First-principles data

1. B$_{2}$FeInO$_{6}$ (space group R-3, #148), -2% uniaxial strain along [11-20]: HSE06 (remark: not the ground state) mean atomic volume 9.6 Å3/atom
2. WMoS3Se (space group R3m): rVV10 (remark: doubtful: it relaxed to a cell whose proportions differ from the given one's by over 8%) mean atomic volume 19.2 Å3/atom
3. Cd4Se3Te (space group Pm): PBEsol mean atomic volume 29.6 Å3/atom
4. AuNiSbSn (space group P3m1, #156): SCAN mean atomic volume 19.4 Å3/atom
5. CaCoGe$_{2}$Mn (space group I-4m2, #119): PET-OMat-S (machine-learned potential) mean atomic volume 17.1 Å3/atom
6. MoO$_{5}$W (space group Amm2, #38): PET-MAD-S 1.6 (machine-learned potential) mean atomic volume 13.2 Å3/atom
7. gamma-InSe (space group R3m), -1.2% biaxial strain in the (0001) plane: r2SCAN+D3(BJ) mean atomic volume 29.1 Å3/atom
8. AlBiLiO$_{6}$Sc (space group R3, #146), -1.5% uniaxial strain along [1-100]: r2SCAN mean atomic volume 10.9 Å3/atom
9. Cs4Pt2S2TeSe (space group Cm), at 4 GPa: PET-OMAD-S (machine-learned potential) mean atomic volume 27.8 Å3/atom
10. Ga$_{5}$InSSe$_{5}$ (space group Cm, #8), at 3 GPa: rVV10 mean atomic volume 24.0 Å3/atom
11. AlIn$_{2}$MgSr$_{2}$ (space group Cm, #8), +1.5% uniaxial strain along [010]: PET-OMAD-S (machine-learned potential) mean atomic volume 28.1 Å3/atom
12. HfNSc (space group P-6m2, #187): HSE06 mean atomic volume 15.5 Å3/atom
13. Ag$_{2}$LaMg (space group Fm-3m, #225): PET-MAD-S 1.6 (machine-learned potential) mean atomic volume 23.6 Å3/atom
14. In$_{3}$SnZn$_{2}$ (space group P4/mmm, #123): PBEsol mean atomic volume 22.0 Å3/atom
15. GePbS$_{2}$Se$_{2}$ (space group C2/m, #12): LDA mean atomic volume 20.9 Å3/atom
16. PtS$_{2}$Se$_{2}$Sn (space group C2/m, #12), -1.6% uniaxial strain along [001]: HSE06+D3(BJ) mean atomic volume 21.6 Å3/atom
17. Hf$_{2}$N (space group R-3m, #166): LDA mean atomic volume 14.6 Å3/atom
18. InMgNiRh (space group Pmmm, #47): MACE-MPA-0 (machine-learned potential) mean atomic volume 15.6 Å3/atom
19. CGe$_{6}$Sn (space group Cm, #8): BEEF-vdW mean atomic volume 22.2 Å3/atom
20. Al$_{2}$Co$_{3}$Ga (space group P4/mmm, #123): PBEsol mean atomic volume 11.3 Å3/atom
21. AgAu5Sn2 (space group I4/mmm): SOGGA mean atomic volume 18.1 Å3/atom
22. Cr$_{2}$Ir$_{6}$MoZn$_{3}$ (space group Cmmm, #65): MACE-MPA-0 (machine-learned potential) mean atomic volume 14.0 Å3/atom
23. Ga$_{2}$PSb (space group R3m, #160), +2.4% uniaxial strain along [0001]: BEEF-vdW mean atomic volume 26.1 Å3/atom
24. C$_{6}$HfTa$_{3}$V$_{2}$ (space group P4mm, #99): optB88-vdW mean atomic volume 10.8 Å3/atom
25. Cu$_{4}$KNb$_{2}$S$_{8}$Tl (space group Pm, #6), -1% biaxial strain in the (100) plane: r2SCAN mean atomic volume 23.1 Å3/atom
26. Ca$_{2}$InIrN (space group P4/mmm, #123): MACE-MPA-0 (machine-learned potential) mean atomic volume 20.8 Å3/atom
27. OSc$_{6}$ (space group P-31m, #162), at 1.5 GPa: PBEsol mean atomic volume 19.7 Å3/atom
28. Pt$_{2}$Y$_{3}$Zn (space group P4/mmm, #123): r2SCAN-L mean atomic volume 21.6 Å3/atom
29. Ba3Sc2O7 (space group I4/mmm): r2SCAN+rVV10 mean atomic volume 15.5 Å3/atom
30. LaSc2NO2 (space group P-3m1): r2SCAN+SOC mean atomic volume 12.9 Å3/atom
31. AgAu$_{2}$ISe$_{3}$Te (space group Cm, #8): rev-vdW-DF2 (remark: doubtful: it relaxed to a cell whose proportions differ from the given one's by over 8%) mean atomic volume 27.6 Å3/atom
32. AlN (space group P42/mnm), -3% uniaxial strain along [110]: SCAN mean atomic volume 10.6 Å3/atom; vs experimental value: unstrained AlN (P63mc): volume 10.43 Å³/atom (diffraction)